Calculated properties

[optB88-vdW] HfSnO4 in Cmmm, -1.2% uniaxial strain along [100]: strain energy per atom = 1.836 meV/atom, uniaxial stress (+ tensile, − compressive) = -3.914 GPa
[DFT (r2SCAN)] Fe7Si4 in P-6m2 (remark: doubtful): volume per atom = 12 Å^3/atom
[MACE-MPA-0 (machine-learned potential)] PbCdTe2 in P3m1: elastic tensor component C11 = 35.66 GPa, elastic tensor component C12 = 19.65 GPa, elastic tensor component C13 = 22.29 GPa, elastic tensor component C33 = 43.58 GPa, elastic tensor component C44 = -1.03 GPa
[PBE+U] CuVO2F2 in P21/c: volume per atom = 11 Å^3/atom
[DFT (r2SCAN)] La-123 in Pmmm: length of lattice vector a = 3.881 Å, b lattice parameter = 3.926 Å, unit-cell parameter c = 11.76 Å, density = 6.638 g cm⁻³, average nearest-neighbour interatomic distance = 2.105 Å; vs observed: a = 3.897, b = 3.934, c = 11.791 Å (X-ray powder diffraction, on the paper's own axes)
[Stillinger-Weber (force field)] HgZn3S4 in Pm (remark: without LO-TO splitting): top zone-centre optical mode = 463 cm^-1
[DFT (PBEsol)] PtCoSi2 in P4/mmm: enthalpy of formation = -0.4 eV per atom
[DFT (PBEsol)] Zr2CN in P4/mmm: DOS near E_F (about ±0.2 eV) = 0.249 states/eV per atom, mean Fermi velocity ⟨v_F⟩ = 7.997 10⁵ m/s, modulus of rigidity (Hill average) = 184.5 GPa, E_VRH = 445.5 GPa, elastic tensor component C11 = 490.5 GPa, elastic tensor component C12 = 162.2 GPa
[rev-vdW-DF2] Ge3Ga2Te6 in R3m: length of lattice vector a = 4.112 Å, unit-cell parameter c = 61.44 Å, density = 6.218 g cm⁻³, average nearest-neighbour interatomic distance = 2.819 Å, shortest Te–neighbor distance in the first coordination shell = 2.798 Å, distance from tellurium to the furthest atom in its first coordination sphere = 2.974 Å
[PET-MAD-S 1.6 (machine-learned potential)] WRu3O8 in P2/m, +1.5% biaxial strain in the (001) plane: volume per atom = 11 Å^3/atom
[DFT (LDA)] Pt2SSe3 in Cm, -1.6% biaxial strain in the (100) plane (remark: doubtful): DOS near E_F (about ±0.2 eV) = 0.204 states/eV per atom
[DFT (PBEsol)] ScLuO3 in P3m1: lowest ω_opt(Γ) (< 0 if imaginary) = 149.7 cm^-1, average ε_∞ = 4.765, static refractive index n(0) averaged over directions = 2.183, refractive index difference n_e − n_o = -0.067
[MACE-MPA-0 (machine-learned potential)] BaCa2PbSe in P4/mmm: elastic tensor component C44 = 6.57 GPa
[PET-OMat-S (machine-learned potential)] K2Ge2Se5 in P2_1/m, +6.75% shear strain between [001] and [010] (remark: doubtful): strain energy per atom = 1.484 meV/atom, shear stress = 0.208 GPa
[DFT (r2SCAN)] calcium peroxide in I4/mmm: CBM effective mass = 1.31 mₑ
[DFT (PBE)] Tb2CoGa8 in P4/mmm: length of lattice vector a = 4.249 Å, unit-cell parameter c = 11.16 Å; vs observed: a = 4.23, c = 11.01 Å (Ho2CoGa8 type)
[hybrid DFT (HSE06)] PdPtBr4 in Pc: calculated lowest direct band-gap energy E_dir = 2.170 eV
[DFT (PBE)] SrYGaO4 in I4mm, at 8 GPa: volume per atom = 12 Å^3/atom
[DFT (r2SCAN)] CuTe in F-43m: density = 6.374 g cm⁻³, average nearest-neighbour interatomic distance = 2.529 Å, length of lattice vector a = 5.840 Å, average Te-site bond length (4 nearest neighbors) = 2.529 Å; vs observed: CuTe (orthorhombic, Pmmn): density = 7.09 g/cm³ (298 K)
[DFT (PBE)] body-centered cubic molybdenum: DOS near E_F (about ±0.2 eV) = 0.635 states/eV per atom, mean Fermi velocity ⟨v_F⟩ = 7.802 10⁵ m/s, modulus of rigidity (Hill average) = 120.0 GPa, E_VRH = 311.8 GPa, elastic tensor component C11 = 462.0 GPa, elastic tensor component C12 = 158.0 GPa; vs observed: shear modulus = 125.6 GPa, Young's modulus = 324 GPa (bcc), C11 = 450.02 GPa (bcc), C12 = 172 GPa (bcc, single crystal, 300 K, adiabatic)
[PET-OMAD-S (machine-learned potential)] GeSi7C8 in Pm: compression modulus = 209 GPa
[DFT (PBE)] CoAuSi4 in R-3m, +1.6% biaxial strain in the (10-10) plane: volume per atom = 16 Å^3/atom
[DFT (LDA)] NaBiTi2O6 in C2/m (remark: doubtful): CBM effective mass = 1.58 mₑ
[DFT (PBEsol)] SiCO4 in P2_1, -2.4% biaxial strain in the (001) plane: volume per atom = 10 Å^3/atom